r²SCAN predicts that tetragonal Cr2IrAu5 (I4/mmm) has a formation energy from the elements of 0.02 eV atom⁻¹.
LDA gives In3B2As5 (R3m) a formation energy from the elements of 0.21 eV atom⁻¹.
HSE06 gives hexagonal NaBeSb (P-6m2) a mean atomic volume of 23.7 Å^3/atom. As measured, NaBeSb (P63/mmc) has a volume of 23.10 Å³/atom (diffraction).
PET-OMat-S+D3(BJ) (machine-learned potential) gives monoclinic La2Al2Se3S (Cm) a mean atomic volume of 23.5 Å^3/atom.
HSE06 gives rhombohedral CdSiF6 (R-3) (+2% biaxial (10-10) strain at constant perpendicular cell length) a ⟨dNN⟩ of 1.760 Å, a distance from fluorine to the closest atom in its first coordination shell of 1.692 Å and a largest F–ligand distance in the first coordination shell of 1.694 Å.
LDA predicts that tetragonal Zn4GeSe5 (I4) has a me* of 0.22 mₑ.
r²SCAN predicts that monoclinic LaLuTa2O8 (C2) (remark: doubtful) has a me* of 1.56 mₑ.
PBEsol predicts that tetragonal ZnSc2SnN4 (I-4) has a mean atomic volume of 13.8 Å^3/atom.
PBEsol+D3(BJ)-ATM predicts that tetradymite-type Sb2SeTe2 (at 3 gigapascals) has a minimum optical phonon frequency ω_min at the Γ point (imaginary modes negative) of 59.55 cm-1.
PBEsol predicts that SrLa2Se3 (P-3m1) has a product of resistivity and electron mean free path along the c direction of 65.37 10⁻¹⁶ Ω m², a νH of 0.275, a polycrystalline P-wave velocity of 4.268 km/s, a transverse sound velocity vt of the polycrystalline aggregate of 2.378 km/s and a θD from the mean sound velocity of 259.6 K.
PBEsol predicts that CaAl2Te4 (I422) has a mean atomic volume of 30.3 Å^3/atom.
PET-OMat-S (machine-learned potential) gives orthorhombic Mg3ZnO4 (Imm2) (at 12 gigapascals) an isotropic average of the lattice thermal conductivity tensor at 300 K of 32.44 W/m-K and a direction-averaged lattice contribution to the thermal conductivity at 300 K with every element isotopically pure of 34.02 W/m-K.
vdW-DF-C09 gives rhombohedral MgHgO2 (R-3m) (remark: without LO-TO splitting) a highest phonon wavenumber at q = 0 (without LO–TO splitting) of 653 cm-1.
r²SCAN gives trigonal Zr3NbGa2N2 (P3m1) a density of states within about 0.2 eV of the Fermi energy of 0.457 states/eV per atom.
r²SCAN predicts that rhombohedral Ir4Sb3AsSe4 (R3) has a formation energy from the elements of -0.54 eV atom⁻¹.
OFR2 predicts that rhombohedral Ca2LaAl9 (R-3m) (remark: doubtful: it includes the strain energy of another functional's geometry) has a formation energy from the elements of -0.34 eV atom⁻¹.
HSE06 predicts that orthorhombic BaRh2GeP (Fmm2) has a mean atomic volume of 20.6 Å^3/atom.
HISS gives Sc2GeSe (R-3m) (+1.12% shear strain between [0001] and [1-100]) a density of states within about 0.2 eV of the Fermi energy of 0.094 states/eV per atom, an E_strain of 0.518 meV per atom and a τ of 0.712 GPa.
SevenNet-l3i5 (machine-learned potential) gives tetragonal NaAlSnS4 (I-4) a VRH shear modulus G of 10.36 GPa, a VRH Young's modulus of 26.91 GPa, an elastic tensor component C11 of 40.66 GPa, an elastic tensor component C12 of 13.22 GPa, an elastic tensor component C13 of 17.85 GPa and an elastic tensor component C33 of 24.96 GPa.
HISS gives rhombohedral CaTaN2 (R-3m) a calculated band-gap energy of 0.00 eV.
r2SCAN+SOC gives hexagonal ZrPtGa (P6_3/mmc) a density of states within about 0.2 eV of the Fermi energy of 0.570 states/eV per atom.
HSE06 gives monoclinic Sc2Ti4C3 (C2/m) a θD from the mean sound velocity of 582.0 K.
rev-vdW-DF2 gives trigonal HfV2S3Se3 (P3m1) a calculated band-gap energy of 0.00 eV.
r2SCAN+rVV10 predicts that tetragonal MnIr8 (I4/mmm) has a total magnetic moment per atom of 0.14 μ_B/atom.